Computed values

At the hybrid DFT (HSE06) level, Fe₂Pt₃Ni₂ (space group I4mm, #107) shows a DOS near EF (about ±0.2 eV) of 0.350 states/eV per atom, a near-EF spin polarization of -36.10 % and a maximum atom-resolved spin moment of 3.494 Bohr magnetons.

According to DFT (PBEsol), AlAg (space group Pmma) (remark: doubtful) has an average Fermi velocity of 8.718 10⁵ m/s.

According to RPA@r2SCAN, CSe₂ (space group P4₂/mnm, #136) (initial structure: P42/mnm) has a ΔHf of 0.7 eV per atom.

At the PET-OMat-S (machine-learned potential) level, CeAg2In (space group Fm-3m) shows a V/N of 23 Å³ per atom. Experimentally, CeAg2In (Fm-3m) has a volume of 22.45 Å³/atom (diffraction).